First-principles data

With BLYP, we obtain for CaMn₂O₄ (Pbcm, orthorhombic) (remark: in its own antiferromagnetic order) a magnetization M of 0.00 μB/atom.
With r2SCAN+rVV10, we obtain for Au₂V (Cmcm, orthorhombic) (remark: in its own antiferromagnetic order) a magnetization M of 0.00 μB/atom.
Calculations on zinc-blende CuF with AM05 yield a magnetization M of 0.00 μB/atom.
Calculations on Cl₃V (R-3, rhombohedral) with optB88-vdW yield a magnetization M of 0.50 μB/atom.
With HSE06+D3, we obtain for B2 CoZr a magnetization M of 0.49 μB/atom.
Calculations on Ba₃Cr₂O₈ (R-3m, rhombohedral) with DFT (PBE) yield a magnetization M of 0.15 μB/atom.
With r2SCANh, we obtain for GdRh (Pm-3m, cubic) a magnetization M of 3.44 μB/atom. Experiment gives GdRh (phase not stated) a saturation moment per atom of 3.3 μB (4.2 K).
Calculations on Sc₅Sn₃ (P6₃/mcm, hexagonal) with rev-vdW-DF2 yield a magnetization M of 0.00 μB/atom.
Calculations on hexagonal Laves phase Os₂Y with SCAN yield a magnetization M of 0.00 μB/atom.
Calculations on Cl₂Cr (Pnnm, orthorhombic) with r2SCAN+D4 (remark: in its own antiferromagnetic order) yield a magnetization M of 0.00 μB/atom.
With RPBE, we obtain for CaFeO₆Si₂ (C2/c, monoclinic) (remark: in its own antiferromagnetic order) a magnetization M of 0.00 μB/atom.
Calculations on tetragonal FeTe with revPBE+D3 yield a magnetization M of 1.01 μB/atom.
With revTPSS, we obtain for perovskite CoF₃K (Pm-3m, cubic) (remark: in its own antiferromagnetic order) a magnetization M of 0.00 μB/atom.
With vdW-DF-cx, we obtain for L12 LuPt3 (Pm-3m) a magnetization M of 0.00 μB/atom.
With r2SCANh, we obtain for CePt (Cmcm) a magnetization M of 0.59 μB/atom.
With r2SCAN meta-GGA, we obtain for Cr₅Ge₃ (I4/mcm, tetragonal) (remark: in its own antiferromagnetic order) a magnetization M of 0.00 μB/atom.
Calculations on gillespite (BaFeO₁₀Si₄) with rev-vdW-DF2 (remark: in its own antiferromagnetic order) yield a magnetization M of 0.00 μB/atom.
With r2SCAN meta-GGA, we obtain for AlB2-type B₂V (P6/mmm, hexagonal) a magnetization M of 0.00 μB/atom.
Calculations on rock-salt VN (Fm-3m) with BEEF-vdW (remark: in its own antiferromagnetic order) yield a magnetization M of 0.00 μB/atom.
Calculations on tetragonal CsO2 (I4/mmm) with BEEF-vdW yield a magnetization M of 0.33 μB/atom.
Calculations on CsCl-type LuPd (Pm-3m, cubic) with r2SCAN+rVV10 yield a magnetization M of 0.00 μB/atom.
With BEEF-vdW, we obtain for Tl-2212 (Ba₂CaCu₂O₈Tl₂) a magnetization M of 0.00 μB/atom.
Calculations on C15 Fe₂Zr (Fd-3m, cubic) with vdW-DF3-opt2 yield a magnetization M of 0.99 μB/atom. As measured, Fe2Zr (Fd-3m) has a saturation moment per atom of 1.047 μB (4.2 K, saturation magnetization).
With revPBE, we obtain for Ge₃Zr₅ (P6₃/mcm, hexagonal) a magnetization M of 0.00 μB/atom.
With BLYP, we obtain for spinel CuRh2S4 (Fd-3m) a magnetization M of 0.00 μB/atom.
With MS2, we obtain for cochromite (CoCr₂O₄) a magnetization M of 0.00 μB/atom. When it is measured, the net moment is 0.0114 μB/atom (the net moment of a conical spiral, on a single crystal).
With r2SCAN+rVV10, we obtain for thortveitite-type Mn₂O₇P₂ (remark: in its own antiferromagnetic order) a magnetization M of 0.00 μB/atom.
With BLYP, we obtain for half-Heusler NiSbTi a magnetization M of 0.00 μB/atom.
With r2SCAN+D4, we obtain for eskolaite (Cr₂O₃) (remark: in its own antiferromagnetic order) a magnetization M of 0.00 μB/atom.
Calculations on α-MnAs (P63/mmc) with HSE06+D3 yield a magnetization M of 1.99 μB/atom. Measurements on MnAs (P63/mmc) find a saturation moment per atom of 1.7 μB (hexagonal NiAs-type, single crystal, 0 K, magnetization).
With rVV10, we obtain for C14 ScMn2 (P63/mmc) (remark: in its own antiferromagnetic order) a magnetization M of 0.00 μB/atom.
Calculations on La₃Si₂ (P4/mbm, tetragonal) with BLYP yield a magnetization M of 0.00 μB/atom.